Simulation summary

La2FeZnO6 (R-3) / r²SCAN-L / highest spin moment of any atom: 1.701 μ_B
Na2Rh (Fm-3m) / optPBE-vdW / highest spin moment of any atom: 0.770 μ_B
triclinic YTiBr2Cl4 (#1) / HSE06+D3(BJ) / highest spin moment of any atom: 0.868 μ_B / formation energy referenced to the P1 phases of YBrCl2 and TiBrCl2: 8.801 meV per atom
PdNiF6 (R-3), +0.75% shear strain between [0001] and [11-20] / PBEsol / highest spin moment of any atom: 1.547 μ_B / E_strain: 0.121 meV per atom / shearing stress (τ): 0.441 GPa
Mn2RuC6As6 (P-31m) / HSE06 / highest spin moment of any atom: 4.548 μ_B
cubic Cs2SrMnBr6 (#225) / HSEsol / highest spin moment of any atom: 4.631 μ_B
R-phase BFO / r2SCAN / highest spin moment of any atom: 3.881 μ_B [observed: ordered moment 3.7 μB (perovskite, for Fe, neutron diffraction)]
monoclinic K3LaTb2S6 (#12) / SCAN+rVV10 / highest spin moment of any atom: 5.855 μ_B
NaVI3 (P63/mmc) / HSE06 (remark: not the ground state) / highest spin moment of any atom: 2.805 μ_B
monoclinic NiV2O6 (nickel metavanadate) (#12) / r2SCAN (remark: doubtful: it relaxed to a cell whose proportions differ from the given one's by over 8%) / highest spin moment of any atom: 1.640 μ_B
CoSr2I6 (C2/m) / M08-SO / highest spin moment of any atom: 2.677 μ_B
orthorhombic ScV3O4Br4 (#42) / HSE06+D3(BJ) / highest spin moment of any atom: 1.882 μ_B
monoclinic C2CuN2S2 (#14) / PBEsol+U+SOC / highest spin moment of any atom: 0.468 μ_B / maximum magnitude of the site-projected orbital moment: 0.061 μ_B [observed: C2CuN2S2 (P-1): ordered moment 0.3 μB (for Cu, at 1.4 K, by neutron diffraction, on a powder)]
tetragonal Rb2VF4 (#139), (001) in-plane biaxial strain of +0.5% / EV93 / highest spin moment of any atom: 2.694 μ_B
beta-cobalt pyroarsenate, P = 15 GPa / optB88-vdW+U / highest spin moment of any atom: 2.730 μ_B
monoclinic Sr2CrNbO6 (#12), P = 2 GPa / r2SCAN (remark: not the ground state) / highest spin moment of any atom: 2.473 μ_B